Simulation summary

At the HSE06 hybrid DFT level, cubic CaYCuAg (F$\bar{4}$3m, No. 216) (remark: without LO-TO splitting) shows a top optical phonon of 198 cm-1.
According to r²SCAN+D3(BJ), orthorhombic CaMgPd$_2$O$_6$ (Amm2, No. 38) has a mean electron mass of 1.08 m_e.
According to HSE06 hybrid DFT, YRhAgZn (F-43m) (remark: without LO-TO splitting) has a top optical phonon of 181 cm-1.
According to PBEsol+DMFT, cubic LiZrRhSn (F$\bar{4}$3m, No. 216) (-1.5% biaxial strain in the (001) plane) has a largest lasting moment of a d shell in the paramagnet of 0.000 μB and a largest instantaneous moment of a d shell of 1.186 μB.
At the DFT (PBEsol) level, orthorhombic BiCuO$_4$ (Cmmm, No. 65) (-0.5% biaxial strain in the (001) plane) shows a density of states within about 0.2 eV of the Fermi level of 0.385 states/eV per atom, an energy relative to the unstrained cell of 0.413 meV/atom and a mean in-plane stress, positive in tension of -1.164 GPa.
According to HSE06 hybrid DFT, tetragonal YAg$_2$GaS$_4$ (I$\bar{4}$, No. 82) (on the lattice of ScAg2GaS4) has a calculated band gap of 2.82 eV.
According to PBE0-1/3, orthorhombic HgZnSeTe (I2$_1$2$_1$2$_1$, No. 24) (at 8 GPa) has a calculated smallest direct gap of 2.335 eV.
According to DFT-LDA, orthorhombic Ga$_5$P$_3$Se$_3$ (Pmm2, No. 25) has a hole mass (harmonic mean over directions) of 0.417 m_e.
According to r2SCAN meta-GGA, cubic MgSc$_3$C (Pm$\bar{3}$m, No. 221) has a bulk modulus of 89 GPa.
At the r2SCAN meta-GGA level, tetragonal SrPd$_2$As$_2$ (I4/mmm, No. 139) shows a density of states within about 0.2 eV of the Fermi level of 0.380 states/eV per atom, a shear modulus (Hill average) of 37.65 GPa, a Young's modulus (Hill average) of 99.02 GPa, an elastic constant C11 of 152.4 GPa, an elastic constant C12 of 41.43 GPa and an elastic constant C13 of 70.32 GPa.
According to DFT (PBEsol), Ca4Al3GaAs4O4 (P1) has a bulk modulus of 66 GPa.
At the HSE06 hybrid DFT level, stannite-type Cu2HgSnTe4 ((001)-plane biaxial strain: +1.5%) shows a calculated band gap of 0.37 eV.
According to MS2, hexagonal ZrW$_2$AlC$_2$ (P6$_3$/mmc, No. 194) has a density of states within about 0.4 eV of the Fermi level of 0.442 states/eV per atom.
According to RPA@r²SCAN, monoclinic Sr$_2$Al$_2$O$_5$ (C2/m, No. 12) has an energy of formation of -3.21 eV/atom.
According to rev-vdW-DF2, cubic lithium nitride (Pm$\bar{3}$m, No. 221) has a lowest optical phonon at the zone centre (negative if imaginary) of 265.6 cm⁻¹.
At the N12 level, monoclinic SrN$_3$Cl (P2$_1$/m, No. 11) shows an elastic Debye temperature of 341.4 K.
At the DFT (PBEsol) level, L12 CrNi$_3$ (+2% uniaxial strain along [001]) shows a net moment of 0.54 μB/atom.
According to MACE-MPA-0 (machine-learned potential), trigonal Ga$_4$Bi$_2$AsSb (P3m1, No. 156) (remark: without LO-TO splitting) has a top optical phonon of 220 cm-1.
According to HSE06 hybrid DFT, CaMgZn2Al2 (P-3m1) (on the lattice of BaMgZn2Al2) has a calculated band gap of 0.00 eV.
At the r2SCAN meta-GGA level, rhombohedral ordered InP$_{0.2}$Sb$_{0.8}$ (R3m, No. 160) (+3% biaxial strain in the (0001) plane, other dimensions held) shows a calculated band gap of 0.00 eV.
According to r2SCAN meta-GGA, rhombohedral Mo$_4$C$_3$ (R3m, No. 160) has a density of states within about 0.2 eV of the Fermi level of 0.515 states/eV per atom.
According to optB88-vdW, MgBi2ZrO6 (R-3) has a calculated smallest direct gap of 2.442 eV.
According to DFT (PBEsol), theta-Al$_2$Cu (I4/mcm, No. 140) (remark: without LO-TO splitting) has a top optical phonon of 324 cm-1.
According to PET-MAD-S 1.6 (machine-learned potential), orthorhombic ZrTa$_2$Pd$_3$Zn$_6$ (Imm2, No. 44) has an energy of formation of -0.25 eV/atom.
According to PET-OMAD-S (machine-learned potential), rutile GeO2 (P42/mnm) (-1.5% biaxial strain in the (110) plane) has a volume of 9.2 Å³/atom. Experiment gives unstrained GeO2 (P42/mnm) a volume of 9.26 Å³/atom (diffraction).
According to rev-vdW-DF2, rhombohedral Al$_2$NP (R3m, No. 160) (-1.2% biaxial strain in the (0001) plane) has an energy relative to the unstrained cell of 3.356 meV/atom and a mean in-plane stress, positive in tension of -2.932 GPa.
According to DFT (PBEsol), rhombohedral CsInO$_2$ (R$\bar{3}$m, No. 166) has a mean electronic relative permittivity of 4.672, a long-wavelength refractive index (mean over directions) of 2.162 and a birefringence (extraordinary less ordinary index) of -0.092.
According to HSE06 hybrid DFT, tetragonal KCoO$_2$ (P4/nmm, No. 129) (-1% biaxial strain in the (001) plane) (remark: not the ground state) has a net moment of 1.00 μB/atom.
According to rVV10, monoclinic magnesium metasilicate (P2$_1$/m, No. 11) has a mean electron mass of 0.43 m_e.
At the DFT (PBEsol) level, tetragonal CsNaHgSe$_2$ (I$\bar{4}$m2, No. 119) (on the lattice of CsNaHgTe2) (remark: without LO-TO splitting) shows a top optical phonon of 203 cm-1.
At the HSE06+D3 level, γ′-gallium(II) selenide (at 3 GPa) shows a lattice constant a of 3.709 Å, a lattice constant c of 23.11 Å, a density of 5.382 g/cm³, a mean distance to the nearest neighbour of 2.423 Å, a shortest distance from Ga to its first shell of neighbours of 2.413 Å and a longest distance from Ga to its first shell of neighbours of 2.434 Å. When GaSe (hexagonal, P63/mmc) at ambient pressure is measured, the density is 5.03 g/cm³.
At the TM level, BaCu2O2 (I41/amd) shows a volume of 16.1 Å³/atom. In the lab, it shows a volume of 16.48 Å³/atom (diffraction).